First-principles data

| Formula | Theory | Computed least direct gap [eV] | measured |
|---|---|---|---|
| fergusonite lanthanum orthoniobate | r2SCANh | 5.27 | band gap = 4.35 eV (monoclinic fergusonite, powder, UV-vis diffuse reflectance) |